Simulation summary

Task: estimate the DFT (r2SCAN) result for Ge3NiPd2Ti3 in Amm2.
Answer: lowest zone-center optical phonon frequency (negative if imaginary) 85.19 cm^-1

In the lab, unstrained Co2Zr (Fd-3m) shows a volume of 13.89 Å³/atom (diffraction).
Task: estimate the EAM (force field) result for cubic Laves phase Co2Zr (+0.8% strain applied along the [001] axis).
Answer: average volume per atom 13.9 Å3/atom

Q: What does DFT (r2SCAN) give for InGa4P5 in R3m (-1% uniaxial strain along [0001])?
A: The a-axis lattice constant is 3.924 Å, the unit cell dimension c is 47.67 Å, the crystallographic density D_x is 4.300 g/cm³, the mean nearest-neighbour (NN) spacing is 2.362 Å, the minimum first-shell coordination distance d_min of Ga is 2.335 Å and the longest Ga bond length in the first coordination shell is 2.386 Å.

Q: What does SOGGA give for Mg2S3Se2Sn3 in R-3m?
A: The theoretical bandgap is 0.00 eV.

Q: What does DFT (LDA) give for In2RhY in Cmcm?
A: The average volume per atom is 20.5 Å3/atom.

In experiments on unstrained SiO2 (P42/mnm), the optical gap is 8.75 eV (single crystal, 290 K, optical absorption threshold).
Q: What does r2SCAN+D3(BJ) give for SiO2 (silicon dioxide) in I-42d (+2% strain applied along the [110] axis)?
A: The theoretical smallest direct gap is 6.596 eV.

Task: estimate the PET-OMat-S (machine-learned potential) result for Ti6CN5 in P-3m1 (remark: without LO-TO splitting).
Answer: highest phonon wavenumber at q = 0 (without LO–TO splitting) 666 cm^-1

Q: What does DFT (r2SCAN) give for CsKLi2Se4Zr in P2?
A: The mean high-frequency relative permittivity is 3.779 and the directionally averaged long-wavelength refractive index is 1.944.

Q: What does DFT (PBEsol) give for BiCoS in Pmn21 (remark: without LO-TO splitting)?
A: The highest phonon wavenumber at q = 0 (without LO–TO splitting) is 345 cm^-1.

Q: What does WC give for HfTaVC2 in C2?
A: The theoretical bandgap is 0.00 eV.

Task: estimate the DFT (PBEsol) result for Ge3C in R-3m.
Answer: lowest zone-center optical phonon frequency (negative if imaginary) 49.09 cm^-1

Task: estimate the HSEsol result for AlV2 in I4/mmm (remark: without LO-TO splitting).
Answer: highest phonon wavenumber at q = 0 (without LO–TO splitting) 363 cm^-1

Q: What does DFT (r2SCAN) give for ordered Sn0.3Si0.7 in I-4m2 (+3% uniaxial deformation along [110], cell otherwise fixed)?
A: The strain energy E_s is 8.110 meV atom⁻¹ and the longitudinal stress in uniaxial tension (+) or compression (−) is 3.588 GPa.

Task: estimate the spline MEAM (force field) result for alpha-Ti in P63/mmc (+0.5% biaxial strain in the (10-10) plane).
Answer: strain energy E_s 0.466 meV atom⁻¹ and average in-plane stress (tensile positive) 0.852 GPa

Q: What does DFT (r2SCAN) give for ordered In0.5Ga0.5Se in P21/m?
A: The average nearest-neighbor distance for selenium atoms is 2.399 Å.

Task: estimate the PET-MAD-S 1.6 (machine-learned potential) result for Ga3SbN2 in Cmc21.
Answer: lowest zone-center optical phonon frequency (negative if imaginary) 73.37 cm^-1

Q: What does DFT (r2SCAN) give for AuCuPdSn in I-4m2?
A: The lowest zone-center optical phonon frequency (negative if imaginary) is 67.39 cm^-1.

Q: What does DFT (LDA) give for GeSeTe in P3m1?
A: The theoretical bandgap is 0.00 eV.

Task: estimate the DFT (r2SCAN) result for AsGe2PSe2 in P-1 (remark: doubtful).
Answer: average electron effective mass 0.58 m_0

Q: What does GFN1-xTB (tight binding) give for 2H-germanium carbide?
A: The energy relative to the R3m phase is 8.01 meV atom⁻¹.

Q: What does DFT (LDA) give for δ′-Ti2N in I41/amd (-3% biaxial strain in the (100) plane) (remark: without LO-TO splitting)?
A: The highest phonon wavenumber at q = 0 (without LO–TO splitting) is 751 cm^-1.

Task: estimate the MACE-MPA-0+D3(BJ) (machine-learned potential) result for AgLiO4Sr2 in P4/mmm (+3% uniaxial deformation along [001], cell otherwise fixed).
Answer: lowest zone-center optical phonon frequency (negative if imaginary) 81.40 cm^-1

Task: estimate the PET-OMat-S (machine-learned potential) result for IrNiSn4 in R-3m.
Answer: lowest zone-center optical phonon frequency (negative if imaginary) 63.85 cm^-1

Q: What does DFT (PBEsol) give for In2LaMg6 in P4/mmm (fixed SrMg6In2 cell) (remark: without LO-TO splitting)?
A: The highest phonon wavenumber at q = 0 (without LO–TO splitting) is 242 cm^-1.

Q: What does r2SCAN+SOC give for Ga2PSb in R3m?
A: The electronic density of states near the Fermi level (within about 0.2 eV) is 0.017 states/eV per atom.

Q: What does r2SCAN+rVV10 give for ZrSc2Fe3Pt6 in C2/m (remark: doubtful: it includes the strain energy of another functional's geometry)?
A: The formation energy from the elements is -0.83 eV atom⁻¹.

Q: What does AM05 give for RuV4W in Cmmm?
A: The electronic density of states near the Fermi level (within about 0.2 eV) is 0.504 states/eV per atom.

Q: What does PET-OMat-S (machine-learned potential) give for AlVO4 in F-43m?
A: The lowest zone-center optical phonon frequency (negative if imaginary) is 67.53 cm^-1.

Q: What does hybrid DFT (HSE06) give for GaN3ScY in P3m1 (+1.5% strain applied along the [1-100] axis)?
A: The theoretical bandgap is 1.83 eV.

Task: estimate the SevenNet-0 (machine-learned potential) result for Al8PdTi2 in P4/mmm.
Answer: average volume per atom 16.3 Å3/atom

Q: What does AM05 give for CoGe2RuSr in I-4m2?
A: The electronic density of states near the Fermi level (within about 0.2 eV) is 0.511 states/eV per atom.

Task: estimate the DFT (PBEsol) result for ordered AgAl0.5Ga0.5O2 in P-6m2 (SL with (m, n) = (2, 2)).
Answer: isotropic shear modulus μ (Hill approximation) 55.54 GPa, VRH-averaged elastic modulus E 149.6 GPa and Poisson's ratio (Hill) 0.347